First-principles data

According to AM05, zinc telluride (ZnTe) [F-43m] has an elastic constant C33 of 68.7 GPa, an elastic constant C44 of 32.9 GPa and an elastic constant C66 of 32.9 GPa. As measured, it has a C44 of 31.2 GPa (cubic).
At the B3LYP level, diaspore (AlO(OH)) [Pnma] shows an elastic constant C33 of 238 GPa, an elastic constant C44 of 97.0 GPa and an elastic constant C66 of 122 GPa.
According to PBE0, PtAs2 [Pa-3] has an elastic constant C33 of 355 GPa, an elastic constant C44 of 86.4 GPa and an elastic constant C66 of 86.4 GPa.
At the PBE+D3 level, pyrope (Mg3Al2Si3O12) shows an elastic constant C33 of 285 GPa, an elastic constant C44 of 88.3 GPa and an elastic constant C66 of 88.3 GPa. Experimentally, Mg3Al2Si3O12 (Ia-3d) has a C44 of 91.6 GPa (pyrope, garnet, single crystal, 298 K).
According to GGA-PBEsol, Al2W3O12 [Pbcn] has an elastic constant C33 of 129 GPa, an elastic constant C44 of 50.4 GPa and an elastic constant C66 of 32.1 GPa.
At the PBE0 level, Bi12GeO20 [I23] shows an elastic constant C33 of 121 GPa, an elastic constant C44 of 21.6 GPa and an elastic constant C66 of 21.6 GPa. Experimentally, Bi12GeO20 (I23) has a C44 of 25 GPa (single crystal).
At the r²SCAN+D4 level, tetraberyllium boride (Be4B) [P4/nmm] shows an elastic constant C33 of 331 GPa, an elastic constant C44 of 185 GPa and an elastic constant C66 of 118 GPa.
According to DFT-LDA, delafossite palladium cobaltate has an elastic constant C33 of 631 GPa, an elastic constant C44 of 66.3 GPa and an elastic constant C66 of 106 GPa.
At the r²SCAN+D4 level, wurtzite gallium nitride shows an elastic constant C33 of 408 GPa, an elastic constant C44 of 98.6 GPa and an elastic constant C66 of 116 GPa. In the lab, it shows a C33 of 390 GPa (wurtzite, 298 K), a C44 of 105 GPa (wurtzite, single crystal, bulk) and a C66 of 123 GPa.
According to HSE, cubic chromium nitride has an elastic constant C33 of 636 GPa, an elastic constant C44 of 178 GPa and an elastic constant C66 of 178 GPa.
According to r²SCANh, Er [P63/mmc] (remark: perhaps far from converged in the k-mesh) has an elastic constant C33 of 97.2 GPa, an elastic constant C44 of 34.2 GPa and an elastic constant C66 of 32.6 GPa. When Er (P63/mmc) is measured, the C33 is 85.5 GPa (hcp, single crystal, 298 K, adiabatic) and the C44 is 27.4 GPa (hexagonal, single crystal, 298 K).
According to HSE06+D3, dicalcium nitride (Ca2N) [R-3m] has an elastic constant C33 of 67.8 GPa, an elastic constant C44 of 4.5 GPa and an elastic constant C66 of 42.2 GPa.
At the RPBE level, spinel MnV2O4 shows an elastic constant C33 of 181 GPa, an elastic constant C44 of 42.0 GPa and an elastic constant C66 of 42.0 GPa.
At the GGA-PBE level, HgIn2Te4 [I-42m] shows an elastic constant C33 of 30.1 GPa, an elastic constant C44 of 14.8 GPa and an elastic constant C66 of 21.4 GPa. Experimentally, it has a C33 of 44.7 GPa (defect stannite, single crystal, 77 K or room temperature, ultrasonic pulse superposition), a C44 of 21.4 GPa (defect stannite, single crystal, ultrasonic pulse superposition) and a C66 of 24.1 GPa (defect stannite, single crystal, ultrasonic pulse superposition).
According to optB86b-vdW, Cr2AlC MAX phase [P63/mmc] has an elastic constant C33 of 358 GPa, an elastic constant C44 of 136 GPa and an elastic constant C66 of 142 GPa.
At the RPBE level, NaCl-type potassium bromide shows an elastic constant C33 of 21.9 GPa, an elastic constant C44 of 5.3 GPa and an elastic constant C66 of 5.3 GPa. As measured, it has a C44 of 5.05 GPa (single crystal, 293 K, ultrasonic).
At the HSEsol level, zinc-blende CdS [F-43m] shows an elastic constant C33 of 79.2 GPa, an elastic constant C44 of 28.3 GPa and an elastic constant C66 of 28.3 GPa.
At the vdW-DF2 level, beta-potassium sulfate shows an elastic constant C33 of 61.2 GPa, an elastic constant C44 of 9.8 GPa and an elastic constant C66 of 19.2 GPa.
At the r²SCAN0 level, bismuth zinc oxyborate (Bi2ZnB2O7) [Pba2] shows an elastic constant C33 of 189 GPa, an elastic constant C44 of 63.2 GPa and an elastic constant C66 of 52.3 GPa.
At the HSEsol level, CsCl-type TmZn shows an elastic constant C33 of 108 GPa, an elastic constant C44 of 60.6 GPa and an elastic constant C66 of 60.6 GPa. In the lab, it shows a C44 of 52.2 GPa (300 K).
At the GGA-PBE level, rhombohedral BiFeO3 [R3c] shows an elastic constant C33 of 124 GPa, an elastic constant C44 of 25.8 GPa and an elastic constant C66 of 41.9 GPa. In experiments on it, the C44 is 40 GPa (by acoustic pump-probe spectroscopy, on a single crystal).
At the LAK level, cobalt triantimonide skutterudite shows an elastic constant C33 of 167 GPa, an elastic constant C44 of 51.9 GPa and an elastic constant C66 of 51.9 GPa.
According to HSEsol, aragonite-type strontium carbonate has an elastic constant C33 of 113 GPa, an elastic constant C44 of 39.6 GPa and an elastic constant C66 of 28.0 GPa.
According to optB86b-vdW, gadolinium aluminate perovskite [Pnma] has an elastic constant C33 of 370 GPa, an elastic constant C44 of 136 GPa and an elastic constant C66 of 150 GPa.